Calculated properties

With r2SCAN meta-GGA, we obtain for V5SiC2 in Cmcm a shear modulus μ of 143 GPa and an elastic modulus (E) of 355 GPa. With r²SCAN+rVV10, we obtain for beta-InSe a shear modulus μ of 15 GPa and an elastic modulus (E) of 38 GPa. With r²SCAN+rVV10, we obtain for Ag2CdSiS4 in Pmn21 a cell volume per atom of 21.9 Å³ per atom. With r²SCAN+U, we obtain for VSc3O6 in Ia-3 a mass density of 4.06 g/cm3 and an energy above the convex hull of competing phases of 14 meV per atom. With r²SCAN+rVV10, we obtain for RaSbO2Cl in Cmcm a shear modulus μ of 21 GPa and an elastic modulus (E) of 54 GPa. With r2SCAN meta-GGA, we obtain for Co4MgSc5 in P4/mmm a computed electronic band gap of 0.00 eV. With r²SCAN+rVV10, we obtain for GaZn2NaSe4 in I-4 a net spin moment of 0.00 μB per atom. Calculations on Mn2Pd3Sn in C2/m with r2SCAN meta-GGA yield a formation enthalpy of -0.51 eV/atom. With AFQMC on the volume (with the RPA's size correction), we obtain for Mg2Si in Fm-3m an AFQMC bulk modulus of 58.4 GPa, a volume from auxiliary-field quantum Monte Carlo of 21.13 Å³ per atom and an AFQMC volume correction of -0.4 %. Experiment gives it a bulk modulus of 57 GPa and a volume of 21.22 Å³/atom (diffraction). Calculations on Au5Tl in P6/mmm with the RPA on the volume (on r²SCAN's orbitals) yield a V0 (RPA) of 20.59 Å³ per atom. Calculations on PdCoP in P4/nmm with r2SCAN meta-GGA yield a relative energy of the half-Heusler phase of 189 meV per atom. With r²SCAN+rVV10, we obtain for CuGdBr in P-3m1 an exfoliation energy (E_exf) of 13.8 meV/Å², a single-layer E_vac − E_VBM (E_vac − EF for a metal) of 4.501 eV, a net sheet magnetisation of a free-standing layer of 0 μB per nm², a computed Eg(monolayer) − Eg(bulk) of 0.00 eV and a work function difference ΔΦ between the two faces of a free-standing layer of 0.00 eV. Calculations on AlZn2AgTe4 in I-42m with HSE06 hybrid DFT yield a computed Eg^dir of 2.08 eV and a computed band gap including spin-orbit coupling of 1.83 eV. Calculations on the (001) surface plane of ZnMn6GeN2 in P4/mmm with r2SCAN meta-GGA yield a γ_surf of 1.08 J m-2. With HSE06 hybrid DFT, we obtain for MoMg3N4 in Pmn2_1 a computed Eg^dir of 4.33 eV. With r²SCAN+rVV10, we obtain for Ga4GeSb2Se in I-42m a K0 of 58 GPa. Calculations on Sc3Ag4Al4 in Immm with derived from r²SCAN and from the RPA on the volume (on r²SCAN's orbitals) yield a relative shrinkage in the random-phase approximation (RPA) of 0.1 %. Calculations on ordered Cd0.5Zn0.5Se0.5S0.5 in R3m with HSE06 hybrid DFT yield a computed electronic band gap of 2.23 eV. Measurements on Cd0.5Zn0.5Se0.5S0.5 (wurtzite, P63mc) find a band gap of 2.45 eV (film, 300 K, optical transmission). With r²SCAN+DMFT at 600 K with a fixed double counting, paramagnetic, we obtain for IrMn3La2Si4 in P-4m2 a DMFT gap in the paramagnetic phase of 0.0 eV, a largest single-axis instantaneous local moment from dynamical mean-field theory of 3.18 Bohr magnetons and a maximum persistent local moment μ_loc (one Cartesian component, paramagnetic DMFT) of 2.80 Bohr magnetons. Calculations on FeNbB2 in Pnma with r2SCAN meta-GGA yield a net spin moment of 0.00 μB per atom. With HSE06 hybrid DFT, we obtain for ordered Cd0.5Zn0.5Te in I-42d a computed Eg^dir of 1.81 eV. Calculations on V2Si2O7 in P-1 with DFT (HSE06) yield a HSE06 generalized Kohn–Sham gap underlying the G₀W₀ calculation of 3.27 eV. With r²SCAN+rVV10, we obtain for Sn2BaCl6 in C2/m a mass density of 3.63 g/cm3, an energy above the convex hull of competing phases of 49 meV per atom and a crystal binding energy relative to isolated atoms of 3.67 eV/atom. Calculations on NiB2O4 in C2/c with r2SCAN meta-GGA yield a maximum local moment m_max of 1.67 Bohr magnetons, a volume magnetization μ0M of 0.00 T and an energy of the lowest non-ferromagnetic order relative to the ferromagnetic state of -11 meV per magnetic atom.